First-principles data

Crystal	Symmetry	System	experimental value	Theory	Mean atomic volume [Å^3/atom]
moganite (silica)	-	-	volume = 12.67 Å³/atom (298 K, diffraction)	PBEsol	13.0
AlB$_{4}$Sb$_{3}$As$_{2}$	R3m	-	-	PET-OMat-S (machine-learned potential)	18.3
Cu$_{4}$PtPd$_{3}$	Im-3m	-	-	EAM (force field)	13.3
In$_{12}$NiCo$_{3}$	Amm2	-	-	PET-OMAD-S (machine-learned potential)	20.2
zinc silicate phase II	-	at 2.5 gigapascals	Zn2SiO4 (R-3) at ambient pressure: volume = 12.42 Å³/atom (diffraction)	HSE06	11.3
BaRhCoSn2	P4/nmm	-	-	LDA	21.2
Sc$_{2}$MgSe$_{2}$S$_{2}$	C2	-	-	r2SCAN	27.8
Hg$_{3}$CdBe$_{3}$S$_{7}$	R3m	-1% [0001] uniaxial strain	-	SevenNet-0 (machine-learned potential)	21.1
Pt$_{5}$W	P4/mmm	-	-	EAM (force field)	15.5
ordered FeSn$_{0.8}$Si$_{0.2}$	P4/mmm	-	-	PET-OMat-S (machine-learned potential)	14.6
Cd$_{4}$MgS$_{3}$Te$_{2}$	R3m	+3% [0001] uniaxial strain	-	MACE-MPA-0+D3(BJ) (machine-learned potential)	29.0
Ag3Ni3Al	R3m	-	-	EAM (force field)	14.8